Computed values

crystal  symmetry  case  expt.  method  remark  result
Ga2Al6Mn  P-62m, #189  -  -  DFT-PBEsol  -  electronic DOS in a window of about ±0.2 eV centered on the Fermi energy 0.350 states/eV per atom
Mo3HfSe2Te6  P3m1, #156  +2.4% [0001] uniaxial strain  -  LAK  -  electronic DOS in a window of about ±0.4 eV centered on the Fermi energy 0.213 states/eV per atom
TiSrN2O8  C2/c, #15  -  -  DFT-r2SCAN  -  average N-site bond length (4 nearest neighbors) 1.374 Å
ZnS  P63mc  -  ZnS (16-layer polytype, P63mc): volume 19.78 Å³/atom (diffraction)  DFT-PBEsol  -  V/N 19 A^3/atom
In3Ga2AsSb4  Imm2  -  -  DFT-HSE06  -  calculated minimum direct band gap 0.186 eV
SnScBr5  Immm, #71  -  -  WC  -  m_h* (harmonic average over directions) 0.561 m0
NiCu3Ru2W2  Fmmm, #69  -  -  DFT-PBEsol  -  V/N 13 A^3/atom
Mn2CoSi  I4/mmm  -  -  DFT-PBEsol  doubtful  bulk modulus 229 GPa
Bi2NiMn6  P-62m, #189  -  -  DFT-r2SCAN  -  a-axis lattice constant 7.509 Å; length of lattice vector c 3.446 Å; density ρ 7.956 g/cc; average nearest-neighbor distance 2.600 Å; shortest Mn–neighbor distance in the first coordination shell 2.469 Å; d_max from Mn to its first coordination shell 2.548 Å
C3H5NTe2  P-1, #2  4 GPa  -  optB86b-vdW  -  calculated minimum direct band gap 1.275 eV
Cd2La2Ge  Cmcm, #63  uniaxially strained by +1.5% along [100], zero transverse strain  -  DFT-r2SCAN  -  electronic DOS in a window of about ±0.2 eV centered on the Fermi energy 0.806 states/eV per atom
CoPt3Al12  P4/mmm  -1.5% biaxial strain in the (001) plane  -  DFT-HSE06  -  calculated E_gap 0.0 eV
Bi2Si3S9  P6_3/m, #176  -  -  rev-vdW-DF2  -  m_h* (harmonic average over directions) 2.490 m0
C4H6N2O2Ge  Pmmn  -  -  HSE06+D3  -  density ρ 1.806 g/cc; average nearest-neighbor distance 1.176 Å; a-axis lattice constant 7.098 Å; unit-cell parameter b 9.038 Å; length of lattice vector c 5.353 Å; O-site bond distance averaged over the first neighbor shell 1.181 Å
C24H12F6  P-1, #2  -  -  HSE06+D3(BJ)  -  calculated E_gap 2.4 eV
CdPb4Se5  Immm, #71  -  -  DFT-HSE06  -  calculated minimum direct band gap 1.119 eV
Ni3Nb2Si4  P-3m1, #164  -  -  SCAN  -  electronic DOS in a window of about ±0.2 eV centered on the Fermi energy 0.364 states/eV per atom
A15 PtTi3  -  -  volume 15.91 Å³/atom (diffraction)  LAK  -  V/N 16 A^3/atom
WCoF6  R-3, #148  -  -  DFT-PBEsol  -  V/N 13 A^3/atom
Ga5NiMg  P4/mmm, #123  -  -  DFT-r2SCAN  without LO-TO splitting  maximum zone-center phonon frequency (no LO-TO splitting) 252 1/cm
Mg2HgZnSeTe3  P1  -  -  DFT-HSE06  -  calculated E_gap 1.7 eV
ReMoS4  P-3m1, #164  1.5 GPa  -  rev-vdW-DF2  -  electronic DOS in a window of about ±0.4 eV centered on the Fermi energy 0.548 states/eV per atom
Cr2Zr3C2N3  R3m, #160  -  -  DFT-PBEsol  -  density ρ 6.850 g/cc; average nearest-neighbor distance 2.168 Å; a-axis lattice constant 3.160 Å; length of lattice vector c 37.31 Å; average Zr-site bond length (6 nearest neighbors) 2.273 Å
C7H5AtO2  P21  -  -  rVV10  -  formation energy per atom -0.2 eV/atom
WAl2O6  P-31m, #162  -  -  PET-OMat-S+D3(BJ) (machine-learned potential)  -  bulk modulus 247 GPa
GeSc2S4  Cccm, #66  -  -  DFT-r2SCAN  -  calculated E_gap 1.1 eV
Cu2Ge  P-62m  -  -  DFT-r2SCAN  -  density ρ 7.978 g/cc; average nearest-neighbor distance 2.449 Å; a-axis lattice constant 6.102 Å; length of lattice vector c 3.868 Å; smallest separation between any copper atom and another atom 2.365 Å
NiMn3S6  R-3, #148  -  -  PET-OMat-S (machine-learned potential)  -  bulk modulus 55 GPa
RuCo2GeSi2  Amm2  -1% uniaxial strain along [001]  -  DFT-HSE06  -  total magnetic moment per atom 0.3 Bohr magnetons per atom
Si2H7NS  Cc, #9  under biaxial strain of +0.75% in the (001) plane  -  rVV10  -  energy relative to the unstrained structure 0.112 meV per atom; mean in-plane stress (negative in compression) 0.250 GPa
HfSiO4  F-43m, #216  uniaxially strained by +2.4% along [110], zero transverse strain  unstrained HfSiO4 (amorphous): static permittivity 11  DFT-PBEsol  -  static k value 4
ordered ZnS0.5Se0.25Te0.25  C2, #5  -  -  Stillinger-Weber (force field)  -  energy relative to the I-42m ordering -6.650 meV per atom